monoclinic ScBiO₃ (scandium bismuth oxide) [#12]
functional: DFT (PBEsol)
mean atomic volume: 14 Å3/atom
experimental value: ScBiO3 (C2): volume = 13.73 Å³/atom (diffraction)

Li3BiS4 [I-42m]
functional: HSE06 hybrid DFT
mean atomic volume: 22 Å3/atom